Computed values

Formula  Space group  Case  experimental value  Functional  Result
YGa2  P6/mmm  -  YGa2 (P6/mmm): resistivity 48 μΩ cm (film, 295 K, four-probe)  DFT (r2SCAN)  resistivity at 300 K with current parallel to a 23 micro-ohm cm; c-axis resistivity at 300 K 48 micro-ohm cm
MgFeCrO4  P4122  at 300 K  -  r2SCAN+U  third-order anharmonic force in classically sampled thermal configurations as a percent of the harmonic force 16; four-phonon scattering as a percentage of all scattering of heat-carrying phonons 2; Wigner coherence term as a percentage of total κL 2
Sm2OS2  P21/c  -  -  hybrid DFT (HSE06)  clamped-ion dielectric permittivity ε(∞) 5.58; refractive index 2.36; refractive index anisotropy (Δn) 0.083; sub-gap reflectivity R 0.164; αe 14.9 Å³ per formula unit
AgGa5Se8  P-42m  -  -  r2SCAN+rVV10  r.m.s. amplitude of thermal vibration of Ag along the c-axis at T = 298 K 0.144 angstrom; rms displacement of Ag perpendicular to c at 298 K 0.168 angstrom; r.m.s. amplitude of thermal vibration of Ga along the c-axis at T = 298 K 0.112 angstrom; rms displacement of Ga perpendicular to c at 298 K 0.104 angstrom; r.m.s. amplitude of thermal vibration of Se along the c-axis at T = 298 K 0.106 angstrom; rms displacement of Se perpendicular to c at 298 K 0.108 angstrom